First-principles data

Within LDA, a neutral Cu vacancy (site 2 of 2) in CaMg6Cu6 (C2/m) (26-atom cell) is found to have a DOS near E<sub>F</sub> (about ±0.4 eV) of 0.425 states/eV per atom.
Within MACE-MPA-0 (machine-learned potential), Mg<sub>2</sub>La<sub>2</sub>BiSbO (Cmcm) is found to have a bulk modulus K of 57 GPa.
Within r²SCAN, the (10-10) surface of ScNi3Ga2 (P63/mmc) (7.0 Å film) is found to have a DOS near E<sub>F</sub> (about ±0.2 eV) of 0.766 states/eV per atom.
Within BEEF-vdW, a cadmium atom occupying a gallium lattice site (CdGa) (site 2 of 3) in In<sub>4</sub>Ga<sub>3</sub>AlSb<sub>8</sub> (Cm) (1/6 substitution) is found to have an energy of substitution of 0.5 eV.
Within PBEsol+D3(BJ), a neutral Ba vacancy in BaLaNO (Pmc21) (32-atom cell, from the pure elements) (remark: doubtful: it includes the strain energy of another functional's geometry) is found to have an energy of formation of 6.2 eV.
Within GGA-PBEsol, a neutral Sc vacancy (site 4 of 4) in Sc4InAl2N7 (Cm) (42-atom cell) (remark: doubtful) is found to have a net spin magnetisation per cell of 0.477 μB and a largest local magnetic moment (spin contribution) of 0.088 μB.
Within MS-PBEl, NiAg<sub>2</sub>Ir<sub>4</sub> (Cm) is found to have a DOS near E<sub>F</sub> (about ±0.4 eV) of 1.140 states/eV per atom.
Within GGA-PBEsol, Na2LiCa6N3Se3 (C2/m) (remark: doubtful: it relaxed to a cell whose proportions differ from the given one's by over 8%) is found to have a heat of formation of -1.2 eV/atom.
A palladium atom occupying a magnesium lattice site (PdMg) in akimotoite (MgSiO<sub>3</sub>) (R-3) (1/8 substitution) was studied in HSE06 (remark: doubtful: it includes the strain energy of another functional's geometry), where its energy of substitution equals 6.2 eV.
Within GGA-PBEsol, the PdAu<sub>2</sub>Sn<sub>2</sub>Sb<sub>2</sub>(010) surface (C2/m) (10.6 Å thick film) is found to have a DOS near E<sub>F</sub> (about ±0.2 eV) of 0.464 states/eV per atom.
the Ni<sub>5</sub>Ga<sub>2</sub>Si(100) surface (I4/mmm) (3.6 Å thick film) was studied in r²SCAN, where its vacuum work function equals 4.7 eV.
Within MACE-MPA-0 (machine-learned potential), a neutral silver vacancy (VAg) (site 2 of 3) in Ag<sub>6</sub>TaNbS<sub>8</sub> (P-4m2) (32-atom supercell, referenced to the pure elements) is found to have an energy of formation of 0.4 eV.
A neutral titanium interstitial (Ti<sub>i</sub>) in Ti<sub>3</sub>AgS<sub>6</sub> (P-31c) (calculated in a cell of 40 atoms) was studied in HSE06, where its DOS near E<sub>F</sub> (about ±0.4 eV) equals 0.408 states/eV per atom.
Within r2SCAN+rVV10, Ir substituting for Nb in Nb3S4 (P63/m) (1 in 12) is found to have a DOS near E<sub>F</sub> (about ±0.4 eV) of 0.385 states/eV per atom.
hexagonal HoH<sub>3</sub>O<sub>3</sub> was studied in HSE06 (remark: doubtful: the cells may be in different spin or electronic states, so their differences needn't come from the stated change), where its computed energy gap equals 5.4 eV.
Within HSE06, Ti<sub>2</sub>C (P-62m) is found to have a computed energy gap of 0.0 eV.
Within r²SCAN, L21 TiNi<sub>2</sub>Ga is found to have an average volume per atom of 12 Å³/atom. As measured, TiNi2Ga (Fm-3m) has a volume of 12.71 Å³/atom (diffraction).
A neutral molybdenum vacancy (VMo) (site 1 of 2) in Cr<sub>3</sub>WMo<sub>2</sub>C<sub>6</sub> (P3m1) (calculated in a cell of 48 atoms) was studied in HSE06, where its DOS near E<sub>F</sub> (about ±0.4 eV) equals 0.214 states/eV per atom.
Within r²SCAN, an aluminum atom occupying a germanium lattice site (AlGe) (4-fold site) in a sheet of Ge<sub>2</sub>Te<sub>3</sub> (Al doping level: 6.25%) is found to have a DOS near E<sub>F</sub> (about ±0.4 eV) of 0.415 states/eV per atom.
Within r²SCAN, PbGe<sub>5</sub>Se<sub>6</sub> (P-62m) is found to have a DOS near E<sub>F</sub> (about ±0.4 eV) of 0.141 states/eV per atom.
the Mg<sub>2</sub>Ga<sub>2</sub>Al<sub>3</sub>(110) surface (C2/m) (11.2 Å thick film) was studied in LDA (remark: doubtful), where its DOS near E<sub>F</sub> (about ±0.2 eV) equals 0.344 states/eV per atom.
A neutral Au vacancy in Au3InSnBi (R3) (24-atom cell, from the pure elements) was studied in PET-OMat-S (machine-learned potential), where its energy of formation equals 0.4 eV.
Within HSE06, Ni9PbGe2 (P-3m1) is found to have a computed energy gap of 0.0 eV.
Within r2SCAN+SOC, neutral hafnium on the tantalum site (HfTa) (site 1 of 5) in HfTa<sub>7</sub>C<sub>8</sub> (P2/m) (calculated in a cell of 32 atoms) is found to have a DOS near E<sub>F</sub> (about ±0.4 eV) of 0.284 states/eV per atom.
Within r²SCAN, Na<sub>3</sub>Sr<sub>3</sub>P<sub>2</sub>Sb (P-62m) is found to have a m<sub>e</sub>* of 0.26 m₀.
Within r²SCAN, the Co<sub>2</sub>PdNi<sub>3</sub>(010) surface (C2/m) (11.4 Å thick film) is found to have a total magnetic moment per atom of 1.1 μB/atom.
Hg<sub>3</sub>Zn<sub>2</sub>Te<sub>5</sub> (C2) was studied in r2SCAN+D3(BJ), where its computed direct band gap equals 0.379 eV.
F substituting for O (2-fold site) in Al5N3O3 (Pmm2) (1 in 12) was studied in r2SCAN+D3(BJ), where its computed maximum gap around the Fermi energy equals 4.410 eV and its computed energy of the lowest unoccupied state relative to the highest occupied state equals 0.000 eV.
Fr<sub>2</sub>NiH<sub>4</sub> (I4/mmm) was studied in HSE06, where its average volume per atom equals 25 Å³/atom.
Within PET-OMat-S (machine-learned potential), YAuSi (P-62m) is found to have a min. optical phonon freq. at Γ (imag. as negative) of 46.95 cm⁻¹.
CaY<sub>2</sub>O<sub>4</sub> (Fd-3m) was studied in r²SCAN, where its isotropic aggregate V<sub>P</sub> equals 6.647 km s⁻¹, its speed of sound (shear waves, polycrystal) equals 3.415 km s⁻¹ and its Debye temperature from elastic constants equals 453.3 K.
BaSr<sub>2</sub>Pd<sub>2</sub> (Cmc2<sub>1</sub>) was studied in GGA-PBEsol, where its heat of formation equals -0.5 eV/atom.